First-principles data

Experimentally, SiCl4 (phase not stated) has a density of 1.9 g/cm³ (176 K). We ran HSE06+D3 on silicon tetrachloride (space group I-43m, #217) and found that its density is 1.539 g/cm³, its mean distance to the nearest neighbour is 2.016 Å, its lattice constant a is 7.158 Å and its mean distance from the Cl site to its first shell of neighbours is 2.016 Å.

When LaScSb (space group I4/mmm, #139) is calculated with r²SCAN+SOC, the density of states within about 0.2 eV of the Fermi level is 1.281 states/eV per atom.

When Mg6GaAl (space group P4/mmm) is calculated with HSE06, the density of states within about 0.2 eV of the Fermi level is 0.352 states/eV per atom.

When Hg2Sn2P3Sb (space group C2, #5) is calculated with MACE-MPA-0 (machine-learned potential), the energy of formation is 0.07 eV per atom.

We ran GGA-PBEsol on YPt2Ge2 (space group P4/nmm, #129) (with the lattice vectors of UPt2Ge2) and found that its mean distance to the nearest neighbour is 2.600 Å and its mean distance from the Y site to its 16 nearest neighbours is 3.258 Å.

Measurements on unstrained TaSe2 (2H, P63/mmc) find a band gap of 0 eV (a metal, no gap). When 4Hc-tantalum diselenide (+1% (0001) biaxial strain) is calculated with HSE06+D3(BJ), the theoretical band gap is 0.00 eV.

We ran r²SCAN on Sr2Pt3LiSb4 (space group P-4m2, #115) and found that its volume is 23.6 Å³ per atom.

We ran r²SCAN-L on ReCo2Ge (space group Fm-3m, #225) and found that its net moment is 1.21 μB per atom.

When ScHf2N3 (space group P-3m1, #164) is calculated with PET-OMAD-S (machine-learned potential), the bulk modulus is 234 GPa.

Experimentally, AgGaSe2 (I-42d) has a volume of 24.42 Å³/atom (diffraction). When silver gallium selenide (space group P3m1, #156) is calculated with r²SCAN, the volume is 21.9 Å³ per atom.

We ran HSE06 on SrLa3Mg4 (space group I4/mmm, #139) and found that its density of states within about 0.4 eV of the Fermi level is 0.877 states/eV per atom.

When Se3S (space group C2, #5) (ordered C2 structure with 0% unlike-atom pairs) is calculated with HSE06+D3, the theoretical band gap is 2.41 eV.